crystal  space group  theory  formation energy from the elements [eV/atom]  observed
monoclinic Zn₄V₂O₉  P2₁  r2SCAN+U  -2.03  -
AuAlS2  I-42d  r2SCAN  -0.71  -
hexagonal SrCu  P6₃/mmc  vdW-DF-cx  -0.09  -
monoclinic La₂Ru₂Sn  C2/c  r2SCAN  -0.48  -
rhombohedral Y₃MoO₆  R3̄  r2SCAN  -3.33  -
Nd2W3O12  C2/c  HSE06  -2.66  formation enthalpy = -4580.6 kJ/mol
tetragonal Ba₆As₃O₂  I4/mmm  r2SCAN+rVV10  -1.85  -
BaPuO3  Pm-3m  r2SCAN+rVV10  -3.34  BaPuO3 (Pnma): formation enthalpy = -1661 kJ/mol (a second-law value, by Knudsen-cell mass spectrometry)